2H-SnS2 by PET-MAD-S 1.6+D3(BJ) (machine-learned potential) (remark: without LO-TO splitting) => highest phonon wavenumber at q = 0 (without LO–TO splitting) 354 cm-1 [measured: highest zone-centre phonon 339 cm⁻¹ (single crystal, room-temperature far-infrared reflectivity)]
IrPtGeSi [Pmn21] by r2SCAN meta-GGA => theoretical band gap 0.0 eV
Nb2PdS6, ultrathin sheet by SCAN => average DOS within approximately ±0.2 eV of the Fermi level 0.125 states/eV per atom
TiNbS4, ultrathin sheet by r2SCAN meta-GGA => net spin moment 0.2 μ_B/atom
WS3 [Pm-3m] by GFN1-xTB (tight binding) => lowest optical-branch frequency at the BZ center (negative for an imaginary mode) 98.32 cm-1
YAuO2 [P4mm] by rev-vdW-DF2 => average vF 2.322 10⁵ m/s
Co3Fe4 [R-3m] by MACE-MPA-0 (machine-learned potential) => ΔEf 0.1 eV per atom
Mg2Zn3O5 [Cm] by GGA-PBEsol => theoretical minimum direct energy gap 1.494 eV [measured: Zn0.6Mg0.4O (alloy, wurtzite, P63mc): optical gap 4.35 eV (film, 298 K, approximate, excitonic absorption edge, barrier layers, optical transmittance)]
GaAlAs2 [P-4m2], -4.5% biaxial strain in the (001) plane, other dimensions held by HSE06@PBE => theoretical minimum direct energy gap 2.034 eV
HfCl3 [P63/mcm] by rSCAN (remark: doubtful: it includes the strain energy of another functional's geometry) => ΔEf -2.0 eV per atom [measured: HfCl3 (phase not stated): formation enthalpy -195 kcal/mol, or -2.11 eV/atom (298 K)]
MnCuO2 [P-1] by GGA-PBE => largest on-site spin moment 3.550 μ_B [measured: ordered moment 3.05 μB (triclinic, magnetically ordered, powder, for Mn, earlier neutron diffraction)]
VSSe [P-6m2], (0001) in-plane biaxial strain of +1% by PBE+D3(BJ) => perpendicular strain ε⊥ along the (0001) normal -0.438 %
ordered In0.5Al0.5P0.5Sb0.5 [P3m1], (11-20) in-plane biaxial strain of +0.75% by PET-OMAD-S (machine-learned potential) => ΔE vs. the undeformed cell 0.957 meV/atom, mean in-plane stress σ∥ (positive = tensile) 0.774 GPa
Sn2GeSiO8 [Pmmm], +3% shear strain between [010] and [100] by BLYP => theoretical band gap 0.0 eV
SiO2 [C2] by PBE+D3 (remark: doubtful) => harmonic average of the effective mass of holes over crystal directions 3.829 mₑ
β-Si3N4 [P63/m], (11-20) in-plane biaxial strain of -0.8% by GGA-PBEsol => V/N 10 Å3/atom [measured: unstrained Si3N4 (P63/m): volume 10.39 Å³/atom (150 K, diffraction)]